Calculations on Al₂NP in P6̄m2 with DFT-LDA yield a volume of 19 Å³/atom.

In the lab, unstrained CsTe2O6 (R-3m) shows a volume of 15.55 Å³/atom (298 K, diffraction). Calculations on CsTe2O6 in R-3m (-1% biaxial strain in the (11-20) plane) with DFT (PBEsol) (remark: doubtful: the cells may differ in a second way, such as a distortion that only some of them made, so their differences needn't come from the stated change) yield a volume of 16 Å³/atom.

Calculations on W₂MoReTe₈ in Pmm2 with rev-vdW-DF2 yield a volume of 25 Å³/atom.

Calculations on Sc2Ge2Te5 in P-3m1 (-1% biaxial strain in the (11-20) plane) with rev-vdW-DF2 yield a volume of 28 Å³/atom.

Calculations on Ge₂Si in P3̄m1 with DFT (PBE) yield a volume of 23 Å³/atom.

Calculations on Hg₃SSeTe in P3m1 with Stillinger-Weber (force field) yield a volume of 29 Å³/atom.

With DFT (PBE), we obtain for Fe₆SnPb₂Si₃ in P3m1 a volume of 16 Å³/atom.

With GFN1-xTB (tight binding), we obtain for GaAlPAs in R3m (biaxial ε∥ = -0.5%, (112̄0) plane) a volume of 22 Å³/atom.

With CHGNet 0.3.0 (machine-learned potential), we obtain for W₃Mo₄ in Fmmm (biaxial ε∥ = -1.6%, (001) plane) a volume of 16 Å³/atom.

Calculations on Si₄CSn₃ in Pm (uniaxial strain ε = +1% along [010]) with DFT (PBEsol) yield a volume of 22 Å³/atom.

With PET-MAD-S 1.6 (machine-learned potential), we obtain for Ba2OI2 in Cmmm a volume of 35 Å³/atom.

Calculations on GaAlSb₂ in P4̄m2 with WC yield a volume of 29 Å³/atom.

Calculations on BaZnAsF in P4/nmm with PET-MAD-S 1.6+D3(BJ) (machine-learned potential) yield a volume of 21 Å³/atom.

When unstrained CuZn (Pm-3m) is measured, the volume is 12.77 Å³/atom (diffraction). With DFT (PBEsol), we obtain for β′-CuZn (biaxial ε∥ = -3.6%, (110) plane) a volume of 12 Å³/atom.

With EAM (force field), we obtain for CuZr in Pm-3m (+3% biaxial strain in the (111) plane) a volume of 17 Å³/atom.

Calculations on MnFe₃ in P4/mmm with DFT-LDA yield a volume of 10 Å³/atom.